{"formula": "tetragonal GeMn2Se4", "sg": "I-42m, tetragonal", "xc": "r2SCAN meta-GGA", "remark": "doubtful: it relaxed to a cell whose proportions differ from the given one's by over 8%", "volume [Å³/atom]": 26, "lab value": "GeMn2Se4 (Pnma): volume 23.35 Å³/atom (diffraction)"}
{"formula": "cubic Al2CY6", "sg": "Fm-3m, cubic", "xc": "r2SCAN meta-GGA", "formation energy [eV/atom]": -0.4}
{"formula": "ZrAuIn", "sg": "F-43m", "xc": "r2SCAN meta-GGA", "remark": "without LO-TO splitting", "highest zone-center phonon frequency [cm-1]": 175}
{"formula": "cubic MgNi3S4", "sg": "P-43m, cubic", "xc": "r2SCAN meta-GGA", "remark": "without LO-TO splitting", "highest zone-center phonon frequency [cm-1]": 465}